{"compound": "As2S2Se", "space_group": "R3m", "system": "biaxial ε_∥ = -1%, (0001) plane", "experiment": "unstrained As2S2Se (amorphous): optical gap = 1.79 eV (298 K, photon energy where absorption coefficient is about 8 cm-1, optical transmission)", "method": "HLE17", "calculated band gap [eV]": 1.23}
{"compound": "CsIO3", "space_group": "R3m", "method": "PBEsol+D3(BJ)", "remark": "without LO-TO splitting", "highest zone-center phonon [cm⁻¹]": 714}
{"compound": "Co2Pd2Ni3", "space_group": "Imm2", "method": "DFT (PBEsol)", "magnetic moment [μB per atom]": 0.89}
{"compound": "Al2CuAgO4", "space_group": "P-6m2", "method": "r2SCAN meta-GGA", "volume [Å³ per atom]": 10.5}
{"compound": "ordered Hg0.5Mg0.5Se0.5Te0.5", "space_group": "Pmn2_1", "method": "r2SCAN meta-GGA", "formation energy [eV per atom]": -0.76}
{"compound": "Zr4GaSi", "space_group": "I422", "system": "at a pressure of 6 GPa", "method": "HSE06 hybrid DFT", "volume [Å³ per atom]": 18.9}
{"compound": "TaV3Co4Ge4", "space_group": "Pm", "method": "AM05", "density of states within about 0.4 eV of the Fermi level [states/eV per atom]": 0.837}
{"compound": "FePtCu2", "space_group": "I-4m2", "method": "DFT-LDA", "volume [Å³ per atom]": 12.0}
{"compound": "C3H6N8", "space_group": "P-1", "system": "+2% biaxial strain in the (001) plane, other dimensions held", "method": "HSE06+D3(BJ)", "remark": "doubtful", "hole mass (harmonic mean over directions) [m_e]": 3.029}
{"compound": "TaWIrPt5", "space_group": "Amm2", "system": "using the TaWIrCo5 cell parameters", "method": "DFT-LDA", "density of states within about 0.2 eV of the Fermi level [states/eV per atom]": 0.609}
{"compound": "TaCoIrAl5", "space_group": "P2", "system": "P2-type ordering", "method": "HSE06 hybrid DFT", "remark": "doubtful: it includes the strain energy of another functional's geometry", "energy relative to the Pmm2 order [meV/atom]": 43.28}
{"compound": "BaFePtP2", "space_group": "F222", "system": "uniaxial strain ε = -1.5% along [110]", "method": "HSE06 hybrid DFT", "calculated band gap [eV]": 0.00}
{"compound": "Sr2TcO4", "space_group": "I4/mmm", "method": "OFR2", "density of states within about 0.2 eV of the Fermi level [states/eV per atom]": 0.320}
{"compound": "LTO La2NiO4", "method": "DFT (PBEsol)", "remark": "doubtful: it relaxed to a cell whose proportions differ from the given one's by over 8%", "formation energy [eV per atom]": -2.72}
{"compound": "Sn2Ge2Pb3", "space_group": "R3m", "method": "mTASK", "density of states within about 0.4 eV of the Fermi level [states/eV per atom]": 0.161}
{"compound": "Ag9NTe3", "space_group": "Pm-3m", "method": "WC", "density of states within about 0.4 eV of the Fermi level [states/eV per atom]": 0.269, "shear modulus (Hill average) [GPa]": 9.90, "Young's modulus (Hill average) [GPa]": 28.52, "elastic constant C11 [GPa]": 88.60, "elastic constant C12 [GPa]": 76.16, "elastic constant C44 [GPa]": 13.50}
{"compound": "UCuC2", "space_group": "P4/nmm", "method": "HSE06 hybrid DFT", "magnetic moment [μB per atom]": 0.36}
{"compound": "ZrCdMg2", "space_group": "P4/mmm", "method": "DFT-LDA", "formation energy [eV per atom]": -0.09}
{"compound": "La6Sn3N2", "space_group": "I4/mmm", "method": "MACE-MPA-0 (machine-learned potential)", "bulk modulus [GPa]": 45}
{"compound": "TlUF6", "space_group": "R-3", "method": "DFT (PBEsol)", "elastic constant C44 [GPa]": 4.47, "largest spin moment on one atom [μB]": 1.067, "Poisson's ratio (Hill average)": 0.292, "longitudinal speed of sound in a polycrystal [km/s]": 1.989, "transverse speed of sound in a polycrystal [km/s]": 1.077, "elastic Debye temperature [K]": 138.5}
{"compound": "CoCu7", "space_group": "Fm-3m", "method": "PBEsol+DMFT", "remark": "not the ground state", "largest lasting moment of a d shell in the paramagnet [μB]": 1.121, "largest instantaneous moment of a d shell [μB]": 1.637, "mass enhancement of the quasiparticles": 2.809}
{"compound": "GeSiO3", "space_group": "Pm-3m", "system": "using the GeTiO3 cell parameters", "method": "DFT (PBEsol)", "onset of strong absorption (10 per μm) [eV]": 3.102, "reflectance at 589 nm [%]": 24.85, "extinction coefficient at 589 nm": 0.001, "refractive index at 193 nm": 1.280, "extinction coefficient at 193 nm": 2.334}
{"compound": "KLi2LaBr6", "space_group": "R3", "method": "r2SCAN meta-GGA", "calculated smallest direct gap [eV]": 4.288}
{"compound": "carbonyl sulfide (COS)", "space_group": "R3m", "system": "at a pressure of 4.5 GPa", "method": "optB88-vdW", "calculated smallest direct gap [eV]": 4.035}
{"compound": "YWAs3", "space_group": "P2_1/m", "system": "biaxial ε_∥ = -1.5%, (001) plane", "method": "MACE-MPA-0 (machine-learned potential)", "energy relative to the unstrained cell [meV/atom]": 1.112, "mean in-plane stress, positive in tension [GPa]": -0.382}
{"compound": "HfSn3S4Te4", "space_group": "C2", "method": "MACE-MPA-0 (machine-learned potential)", "shear modulus (Hill average) [GPa]": 13.16, "Young's modulus (Hill average) [GPa]": 33.74, "Poisson's ratio (Hill average)": 0.282, "longitudinal speed of sound in a polycrystal [km/s]": 2.798, "transverse speed of sound in a polycrystal [km/s]": 1.542, "elastic Debye temperature [K]": 165.9}
{"compound": "K3SeO4F", "space_group": "I4/mcm", "method": "CAM-B3LYP", "calculated band gap [eV]": 9.26}
{"compound": "KLaRu2O6", "space_group": "P4/mmm", "method": "AM05", "remark": "doubtful: it includes the strain energy of another functional's geometry", "formation energy [eV per atom]": -1.68}
{"compound": "Hf2VS2Se4", "space_group": "Cm", "system": "on the lattice of Hf2TaS2Se4", "method": "r2SCAN+D3(BJ)", "magnetic moment [μB per atom]": 0.13}
{"compound": "copper aluminum disulfide (CuAlS2)", "space_group": "P4_2/m", "experiment": "CuAlS2 (I-42d): volume = 18.57 Å³/atom (diffraction)", "method": "HSE06 hybrid DFT", "remark": "doubtful: the cell may not be fully relaxed", "volume [Å³ per atom]": 25.8}
{"compound": "CaPdAu", "space_group": "Imma", "method": "DFT (PBEsol)", "remark": "without LO-TO splitting", "highest zone-center phonon [cm⁻¹]": 232}
{"compound": "BaMgAuSi2", "space_group": "I-4m2", "method": "MACE-MPA-0 (machine-learned potential)", "shear modulus (Hill average) [GPa]": 39.70, "Young's modulus (Hill average) [GPa]": 98.98, "elastic constant C11 [GPa]": 111.0, "elastic constant C12 [GPa]": 30.17, "elastic constant C13 [GPa]": 48.38, "elastic constant C33 [GPa]": 111.9}